DFT results

formula, symmetry, system, functional, result, experiment
ferroelectric sodium nitrite, -, -, B3LYP, lattice constant a 3.607 Å; lattice constant b 5.415 Å; lattice constant c 5.596 Å, "a = 3.518, b = 5.382, c = 5.535 Å (120 K, on the paper's own axes)"
chalcopyrite copper iron sulfide, -, -, B3LYP, highest phonon at Γ with LO-TO splitting 378 cm⁻¹, -
AlB2-type ScB2, P6/mmm, -, "MACE-MPA-0 (a learned potential that was trained on PBE), at its own relaxed structure and not DFT's", volume 10.0 Å³ per atom, volume 10.08 Å³/atom (diffraction)
Y5Sn3, P63/mcm, -, GGA-PBEsol, magnetic moment 0.00 μB per atom, -
cubic Tl3TaS4, "I-43m, cubic", on the r2SCAN+rVV10 structure, LC-ωPBE, theoretical band gap 7.68 eV, band gap 2.6 eV
double perovskite barium magnesium tungstate, "Fm-3m, cubic", -, HSE, theoretical band gap 4.41 eV, -
PdH, Fm-3m, -, PBE+D3, elastic constant C33 229 GPa; elastic constant C44 67.5 GPa; elastic constant C66 67.5 GPa, -
cubic europium monoxide (EuO), "Fm-3m, cubic", -, r2SCANh, isotropic shear modulus 64.2 GPa; isotropic Young's modulus 159 GPa; isotropic Poisson's ratio 0.239; elastic constant C11 208 GPa; elastic constant C12 48.0 GPa; elastic constant C13 48.0 GPa, "C11 192 GPa (single crystal, 78 K, ultrasonic velocities), C12 42 GPa (ultrasonic velocity)"